Ag2Mg4Ga2Se7S (Pm) by PBEsol → ΔHf -0.83 eV atom⁻¹
HfWO4 (I-4m2), (100) surface, 8.1 Å film by PBE → workfunction 3.45 eV
ZnSiCS (R3m) by PBE+D3(BJ) → unit cell dimension a 3.474 angstrom, length of lattice vector c 17.72 angstrom, mass density 3.698 g/cc, ⟨dNN⟩ 1.954 angstrom, average interlayer distance d 5.908 angstrom
BiSb₃Te₆ (Cm), two-dimensional crystal, 1 monolayer by PBE+D3(BJ) → theoretical min. direct gap 0.498 eV [experimental value: bulk BiSb3Te6 (alloy, R-3m): band gap 0.17 eV (FTIR absorption edge)]
Sc₂BC₂ (I4/mmm), V_B (q = 0) defect, 25-atom supercell at -0.75% equibiaxial strain parallel to (001), pure elements as reservoirs by PET-OMat-S (machine-learned potential) → energy of formation 2.90 eV
HfZrTiN₃(010) slab (Imm2), 8.9 Å thin film by PBEsol → workfunction 2.42 eV
LiIn (Pm3̄m) by PBEsol → density of states within about 0.2 eV of the Fermi energy 0.293 states/eV per atom, average Fermi velocity 12.29 10⁵ m/s
GaIn₃Sb₄ (Amm2), V_Sb (q = 0) defect (next to 2 Ga and 2 In), 32-atom supercell, elemental reference states by PET-OMAD-S+D3(BJ) (machine-learned potential) → energy of formation 2.48 eV
Pb2FeNbO6 (Pmm2) by PBEsol (remark: not the ground state) → ΔHf -1.77 eV atom⁻¹
PbSnSSe(112̄0) slab (R3m), 8.5 Å thin film by optB88-vdW → ionization potential 4.77 eV
Co₂GaAl(110) slab (P4/mmm), 4.0 Å thin film by LDA → workfunction 4.87 eV
β-quartz GeO2 (P6222) by PBE+D3 → volume 16.7 Å³ per atom [experimental value: GeO2 (P42/mnm): volume 9.21 Å³/atom (diffraction)]
Hf₃CrN₄ (P4/mmm) by HSE06 → theoretical E_gap 0.00 eV
Be₄Te₃Se (P4̄3m), Bi_Te defect, site fraction 1/12 by LDA (remark: doubtful: it includes the strain energy of another functional's geometry) → energy of substitution 2.30 eV
Bi₂Te₃ (R3̄m), two-dimensional crystal, 3 monolayers by PBEsol+D3(BJ) → CBM depth below vacuum 4.39 eV [experimental value: Bi2Te3 (R-3m): electron affinity 5.2 eV]
NiIn2 (I4/mcm), (101) surface, 8.4 Å film by PBE (remark: doubtful) → density of states within about 0.2 eV of the Fermi energy 0.562 states/eV per atom
L11 PtCu (R-3m), Ag substituting for Pt, 6.25% Ag by r2SCAN → density of states within about 0.4 eV of the Fermi energy 0.456 states/eV per atom
orthorhombic WP(001) slab, 12.5 Å thin film by PBEsol → γ_surf 2.47 J m⁻²
TiWAl₄ (Amm2) by PET-OMat-S (machine-learned potential) → ΔHf -0.21 eV atom⁻¹
ZrTi₃Cr₂N₆ (P2/m) by PBEsol → ΔHf -1.45 eV atom⁻¹
TiSiO₄ (Cmmm), F_O defect (next to 1 Si and 2 Ti), 25% F-doped by PBE → theoretical E_LUMO − E_HOMO 0.000 eV
NiHg₂CdPb₂(112̄0) slab (R3̄m), 4.6 Å thin film by PBEsol → density of states within about 0.2 eV of the Fermi energy 0.527 states/eV per atom
In2SeS (P3m1), sheet, 4 layers by HSE06@PBE (remark: doubtful) → CBM depth below vacuum 4.44 eV
Cs₂In₂Br₃F₃ (R3m) by LDA → ΔHf -2.06 eV atom⁻¹
RuNiAl2 (P4/mmm) by PBE → lowest q = 0 optical phonon frequency ν_opt (minus sign if imaginary) 166.3 cm-1
Cd₂HgS₂Se(112̄0) slab (P3m1), 4.3 Å thin film by WC → CBM depth below vacuum 4.14 eV
WC-type NbN(112̄0) slab, 8.8 Å thin film by PBEsol → ⟨dNN⟩ 2.142 angstrom, vertical distance between the film's topmost and bottommost nuclei 7.151 angstrom, smallest interatomic separation 2.045 angstrom
ScNbC₂(112̄0) slab (R3̄m), 9.5 Å thin film by PBEsol → ⟨dNN⟩ 2.124 angstrom, vertical distance between the film's topmost and bottommost nuclei 7.883 angstrom, smallest interatomic separation 2.031 angstrom
TiVO₄ (Cmmm) by PBEsol → density of states within about 0.2 eV of the Fermi energy 0.464 states/eV per atom, spin polarization ratio near the Fermi energy 97.34 %, max. atomic spin moment ms 0.917 μ_B
CoNi₂Si₆ (P3̄m1) by r2SCAN → density of states within about 0.2 eV of the Fermi energy 0.160 states/eV per atom
Pb₂STe(112̄0) slab (R3̄m), 8.7 Å thin film by LDA → CBM depth below vacuum 3.92 eV
PdCu₃ (R3̄m), Zn_Pd defect, biaxial ε∥ = -1% on (111), 25% Zn by PBEsol → unit cell dimension a 5.117 angstrom, length of lattice vector c 6.344 angstrom, doped-site bond distance d_avg, averaged over the 12 nearest neighbours 2.552 angstrom, relative variation of the volume per atom -0.607 %